Calculated properties

When PbSiGe6 in I-4 (+2% biaxial strain in the (001) plane) is calculated with PET-OMAD-S (machine-learned potential), the cell volume per atom is 24.8 Å^3/atom. We ran DFT-LDA on InCu in P6_3/mmc, no. 194 and found that its lowest optical-branch frequency at the BZ center (negative for an imaginary mode) is 108.9 cm^-1. When MnFe7N2 in I4/mmm, no. 139 is calculated with DFT (PBEsol) (remark: doubtful: the cell and its end members may not have kept one structure), the excess enthalpy over a mechanical mixture of Pm-3m Mn4N and Pm-3m Fe4N is -0.278 meV per atom. We ran DFT-LDA on HfZrSnS6 in Cm, no. 8 (+2% (001) biaxial strain) and found that its calculated Eg^dir is 0.859 eV. When ZrTiSe2Te2 in P3m1, no. 156 (ε = +1% along [11-20], all other strain components zero) is calculated with OFR2, the density of electronic states g(E) within roughly 0.2 eV on either side of the Fermi level is 0.306 states/eV per atom. When ordered Mg0.5Zn0.5Se in R-3m, no. 166 (-1.2% (10-10) biaxial strain) is calculated with PBEsol+U, the calculated Eg^dir is 0.743 eV. We ran HSE06 hybrid DFT on FeNiF6 in R-3, no. 148 and found that its maximum site-projected spin moment is 4.281 Bohr magnetons. We ran r2SCAN meta-GGA on Ba4BiTaO8 in Cmmm, no. 65 (remark: doubtful) and found that its hole effective mass (harmonic mean over directions) is 0.671 m0. When RbGaO2 in I-42d, no. 122 is calculated with WC, the calculated Eg^dir is 3.066 eV. We ran DFT (PBEsol) on Rb2PdF5 in P4/mmm, no. 123 (under 2.5 GPa pressure) and found that its density of electronic states g(E) within roughly 0.2 eV on either side of the Fermi level is 0.064 states/eV per atom. We ran rVV10 on HfZr2S2Se4 in P3m1, no. 156 (+0.75% (0001) biaxial strain) and found that its cell volume per atom is 25.2 Å^3/atom. When Na2CuSiS2Se2 in Fmm2, no. 42 is calculated with HSE06 hybrid DFT, the cell volume per atom is 23.8 Å^3/atom. We ran HSE06 hybrid DFT on Ca4AgAu3P4 in Imm2, no. 44 and found that its formation energy per atom is -0.90 eV/atom. We ran HSE06+D3(BJ) on HfZrSe2Te2 in P-3m1 (remark: without LO-TO splitting) and found that its top zone-centre optical mode is 266 cm^-1. We ran HSE06 hybrid DFT on CaAuCuSi2 in I-4m2, no. 119 (remark: without LO-TO splitting) and found that its top zone-centre optical mode is 439 cm^-1. We ran MACE-MPA-0 (machine-learned potential) on MgNi2Al in P4/mmm, no. 123 (+2.25% strain applied along the [110] axis) (remark: without LO-TO splitting) and found that its top zone-centre optical mode is 303 cm^-1. When MgNi2Ga in P4/mmm, no. 123 is calculated with r2SCAN+rVV10, the density of electronic states g(E) within roughly 0.2 eV on either side of the Fermi level is 0.547 states/eV per atom and the average vF is 4.938 10⁵ m/s. When CdIn2SnO6 in R3, no. 146 (+3% strain applied along the [1-100] axis) is calculated with r2SCAN meta-GGA, the lowest optical-branch frequency at the BZ center (negative for an imaginary mode) is 102.9 cm^-1, the average high-frequency dielectric constant is 4.504 and the orientationally averaged refractive index in the long-wavelength limit is 2.122. We ran HSE06+D3(BJ) on InAlSe3 in C2/m (at 3 GPa) (remark: without LO-TO splitting) and found that its top zone-centre optical mode is 418 cm^-1. When Mg3SSeTe in Imm2, no. 44 is calculated with DFT (PBEsol), the calculated band-gap energy is 1.86 eV. We ran PET-OMat-S (machine-learned potential) on FeN in I4/mmm, no. 139 and found that its cell volume per atom is 8.2 Å^3/atom. Experiment gives FeN (F-43m) a volume of 9.99 Å³/atom (diffraction). We ran DFT (PBEsol) on Ga3BP4 in Amm2 and found that its formation energy per atom is -0.25 eV/atom. We ran r2SCAN meta-GGA on InGaB2N4 in Amm2 (+2.4% uniaxial strain along [010]) and found that its lowest optical-branch frequency at the BZ center (negative for an imaginary mode) is -193.1 cm^-1, its average high-frequency dielectric constant is 5.925 and its orientationally averaged refractive index in the long-wavelength limit is 2.434. When Ti6AlSb2 in P-62m, no. 189 (at the lattice parameters of Ti6SnSb2) is calculated with r2SCAN+SOC, the density of electronic states g(E) within roughly 0.2 eV on either side of the Fermi level is 0.461 states/eV per atom. We ran DD-RSH-CAM on Sr3Sc2Ag2O5Se2 in I4/mmm, no. 139 and found that its calculated Eg^dir is 2.976 eV. As measured, it has a band gap of 2.4 eV (polycrystal, 295 K, diffuse reflectance). When ZnZrF6 in R-3, no. 148 (-1.6% strain applied along the [0001] axis) is calculated with ωB97X, the calculated Eg^dir is 14.16 eV. When NbWAu2 in Pmmm, no. 47 is calculated with r2SCAN meta-GGA, the density is 16.60 g/cm^3, the average nearest-neighbour interatomic distance is 2.765 Å, the unit-cell parameter a is 2.784 Å, the b is 4.318 Å, the cell length c is 5.580 Å and the average distance from the Au site to its 12 nearest neighbors is 2.878 Å. We ran PET-OMat-S (machine-learned potential) on ScZn2Al3 in P6/mmm and found that its formation energy per atom is -0.13 eV/atom. When Cs3In2I5 in C2/m, no. 12 is calculated with BLYP, the conduction-band effective mass is 0.83 m0. We ran DFT-LDA on Al5N2PAs2 in R3m (at 4 GPa) and found that its calculated band-gap energy is 0.00 eV. We ran HSE06 hybrid DFT on Sr2SnO2S2 in C2/m, no. 12 and found that its calculated band-gap energy is 3.47 eV. When NbP2 in C2/m, no. 12 (+1.2% strain applied along the [010] axis) is calculated with DFT (PBEsol), the lowest optical-branch frequency at the BZ center (negative for an imaginary mode) is 163.6 cm^-1.